We ran HSE06 on Al₂GaN₄Y (Pmm2) and found that its calculated minimum direct energy gap is 3.650 eV. We ran r2SCAN on GeSb₂Se₄ (R3̄m) (at p = 1.5 GPa) (remark: doubtful: the gap is so narrow that the bands may be crossed or inverted) and found that its calculated minimum direct energy gap is 0.126 eV. Measurements on CdS5Zn4 (alloy, F-43m) find a band gap of 3.25 eV (film, 190 nm, optical absorption). When CdS₅Zn₄ (R3m) ([0001], [112̄0] shear strain component = +3.6%) is calculated with HSE06, the calculated minimum direct energy gap is 2.687 eV, the total energy per atom referenced to zero strain is 2.128 meV/atom and the shearing stress (τ) is 0.900 GPa. We ran HSE12 on CsKBr2 (R-3m) (at 2 GPa) and found that its calculated minimum direct energy gap is 6.089 eV. When AgS₃ScSr (Cmcm) is calculated with GW (G0W0@HSE06), the calculated minimum direct energy gap is 3.028 eV. When InO (Immm) is calculated with HSE06, the calculated minimum direct energy gap is 1.617 eV. When Cl₂H₅N (Imm2) is calculated with HSE06+D3, the calculated minimum direct energy gap is 6.832 eV. When GaSe (P63mc) is measured, the band gap is 2.3 eV (film, 3 layers, 77 K, scanning tunnelling spectroscopy). We ran r²SCAN0 on delta-GaSe (P63mc) (-2% uniaxial strain along [1-100]) and found that its calculated minimum direct energy gap is 2.943 eV.